First-principles data

r2SCAN+rVV10 run on ScCo2 (No. 194) (remark: doubtful: it includes the strain energy of another functional's geometry) finished: formation energy = -0.30 eV/atom [observed: ScCo2 (Fd-3m): formation enthalpy = -97.49 kJ/mol, or -0.3368 eV/atom (powder, direct synthesis calorimetry)]
LDA run on Ru4Ni (Immm) (remark: doubtful: it includes the strain energy of another functional's geometry) finished: formation energy = 0.13 eV/atom
GGA-PBEsol run on Ti3Co3Ni2Al2 (C2/m) finished: formation energy = -0.54 eV/atom
vdW-DF-cx run on LaBiO3 (No. 148) finished: formation energy = -2.44 eV/atom